Computed values

MN12-L gives barium aluminum niobate (Ba₂AlNbO₆) [Fm3̄m] (external pressure of 3 GPa) a calculated minimum direct energy gap of 3.757 eV.
HISS predicts that LiNi2Ge [Immm] has a cell volume per atom of 10.9 Å3/atom.
HSE06 gives PtCu₃Al₄ [P4/mmm] a cell volume per atom of 13.7 Å3/atom.
B3LYP predicts that Na2CaSnSTe3 [Cm] (+1% biaxial strain in the (100) plane) has a calculated minimum direct energy gap of 2.265 eV.
PBEsol gives Ni₃In₂Ag [P6/mmm] a minimum optical phonon frequency ω_min at the Γ point (imaginary modes negative) of 19.33 cm⁻¹.
Experiment gives unstrained SrWO4 (I41/a) a static permittivity of 7.9 (ceramic, microwave frequency). r2SCAN gives scheelite-type strontium tungstate (+1.5% [110] uniaxial strain, lateral dimensions fixed) a static dielectric constant κ of 8.8.
As measured, Ga0.25Al0.75N (alloy, wurtzite, P63mc) has a band gap of 5.25 eV (film, 300 K, deep-UV photoluminescence). HSE06 gives ordered Ga₀.₂₅Al₀.₇₅N [R3m] (fixed InAl₃N₄ cell) a calculated bandgap energy of 3.73 eV.
AM05 gives NiAuAgIn [I4̄m2] an electronic DOS in a window of about ±0.2 eV centered on the Fermi energy of 0.478 states/eV per atom and an avg. Fermi velocity v_F of 6.874 10⁵ m/s.
PBEsol gives MoGeSi [F222] (fixed TiGeSi cell) an electronic DOS in a window of about ±0.2 eV centered on the Fermi energy of 0.171 states/eV per atom.
WC predicts that TaMo3 [Fm-3m] has a ΔE_f of -0.12 eV per atom.
BEEF-vdW predicts that WMo₂Cr [F4̄3m] has a ΔE_f of 0.06 eV per atom.
LDA predicts that Zn₆S₃Se₂Te [P4̄m2] has a ΔE_f of -0.74 eV per atom.
r2SCAN-L gives BaSrMoWO₈ [I4̄m2] (remark: doubtful) a hole effective mass (harmonic mean over directions) of 2.695 mₑ.
HSE06 predicts that AuCu₄ [I4/m] has a minimum optical phonon frequency ω_min at the Γ point (imaginary modes negative) of 112.0 cm⁻¹.
HSE06 predicts that In2AlGaTe2Se2 [P1] has a cell volume per atom of 30.4 Å3/atom.
PET-MAD-S 1.6 (machine-learned potential) predicts that SnPb6S3Te4 [Cm] has a bulk modulus B_0 of 25 GPa.
r2SCAN gives Be2CuAlS4 [I-42m] (remark: doubtful) a hole effective mass (harmonic mean over directions) of 0.839 mₑ.
PET-OMat-S (machine-learned potential) predicts that La₂ZnO₂ [I4/mmm] has a cell volume per atom of 22.2 Å3/atom.
LDA predicts that CsCl-type CoGa has an electronic DOS in a window of about ±0.2 eV centered on the Fermi energy of 0.685 states/eV per atom and an avg. Fermi velocity v_F of 2.771 10⁵ m/s.
rVV10 gives Ti₂Nb₂SeS [Imma] an electronic DOS in a window of about ±0.4 eV centered on the Fermi energy of 0.670 states/eV per atom.
DSH+SOC gives LT-TiPtGe ((110) biaxial strain, ε = +1.5%) a calculated minimum direct energy gap of 2.207 eV.
r2SCAN+D3(BJ) predicts that Ba₂MgB₂S₆ [C2/m] (remark: doubtful: it includes the strain energy of another functional's geometry) has a ΔE_f of -1.54 eV per atom.
HSE06 predicts that Cd₂Zn₃S₂Te₃ [R3m] has a cell volume per atom of 27.6 Å3/atom.
r2SCAN gives Cs₂PbI₂At₂ [I4/mmm] (external pressure of 1.5 GPa) a cell volume per atom of 50.9 Å3/atom.